With r2SCANh, we obtain for TeP2O6F2 in P-3 (-0.5% (0001) biaxial strain) a theoretical smallest direct gap of 5.076 eV.
With HSE, we obtain for CdBaS2O8 in R-3 (lattice fixed to that of BaMgS2O8) a theoretical smallest direct gap of 7.037 eV.
With HISS+SOC, we obtain for Li2MgSiSe4 in I-42m a theoretical smallest direct gap of 3.892 eV.
With HSE, we obtain for Al2PAs in P3m1 (+1.5% uniaxial strain along [0001]) a theoretical smallest direct gap of 2.837 eV.
With HISS, we obtain for In2KCsO2 in Cm (+3.6% shear, axes [001] and [010]) a theoretical smallest direct gap of 2.088 eV, an energy relative to the unstrained cell of 1.768 meV/atom and a shear stress of 0.605 GPa.
Calculations on Li3PTeSe3 in Cm (-0.75% (100) biaxial strain) with HSE yield a theoretical smallest direct gap of 2.620 eV.
With r2SCAN+D3(BJ), we obtain for BeLiP in F-43m a theoretical smallest direct gap of 3.126 eV.
Calculations on PtCl2Br2 in P2/m with TASK yield a theoretical smallest direct gap of 1.023 eV.
With ωB97X, we obtain for PbCsBr3 in R-3c (+1.5% (0001) biaxial strain) a theoretical smallest direct gap of 6.641 eV, an energy relative to the unstrained cell of 1.692 meV/atom and a mean in-plane stress, positive in tension of 0.484 GPa.
Calculations on tetragonal NbYO4 (under uniaxial strain of +0.75% in the [001] direction) with r2SCAN+D3(BJ) yield a theoretical smallest direct gap of 4.547 eV. In the lab, unstrained NbYO4 (C2/c) shows a band gap of 4.1 eV (powder, absorption edge and luminescence excitation).
Calculations on Ba3La4O9 in R-3 with HSE yield a theoretical smallest direct gap of 4.311 eV.
With HSE, we obtain for Ga3AsSb2 in P3m1 (6 GPa) (remark: doubtful) a theoretical smallest direct gap of 0.287 eV.
With TASK, we obtain for Al2GaAs3 in I-4m2 (-2.4% (110) biaxial strain) a theoretical smallest direct gap of 2.218 eV.
With r2SCANh, we obtain for BeS in P4/nmm (lattice fixed to that of BeSe) a theoretical smallest direct gap of 4.893 eV.
Calculations on ordered Si0.4Ge0.6 in R-3m with HSE yield a theoretical smallest direct gap of 1.270 eV.
Calculations on IrTeBr in P3m1 (on the lattice of IrTeCl) with DFT-LDA yield a theoretical smallest direct gap of 1.083 eV.
With TM, we obtain for CdLiNaO2 in P3m1 a theoretical smallest direct gap of 0.995 eV.
With rMGGAC, we obtain for CaHSCl in P63mc a theoretical smallest direct gap of 5.248 eV.
With DFT-LDA, we obtain for In2ScYN4 in P2/m (+2.4% (001) biaxial strain) a theoretical smallest direct gap of 1.862 eV.
With r²SCAN, we obtain for corundum-type In2O3 (-1.5% (11-20) biaxial strain) a theoretical smallest direct gap of 1.889 eV. Experiment gives unstrained In2O3 (cubic, Ia-3) a band gap of 2.8 eV.
With HSE, we obtain for TiZrMgO5 in Cmc21 a theoretical smallest direct gap of 5.101 eV.
Calculations on HfPbO3 in R3m with TASK yield a theoretical smallest direct gap of 4.654 eV. Measurements on HfPbO3 (perovskite, Pbam) find a band gap of 3.4 eV (optical measurement).
With HSE, we obtain for SnCdCs2Cl6 in Fm-3m a theoretical smallest direct gap of 3.429 eV.
Calculations on 2H-ZnSe (+2% (11-20) biaxial strain, out-of-plane dimension fixed) with r²SCAN yield a theoretical smallest direct gap of 1.669 eV. In experiments on unstrained ZnSe (wurtzite, P63mc), the band gap is 2.8 eV.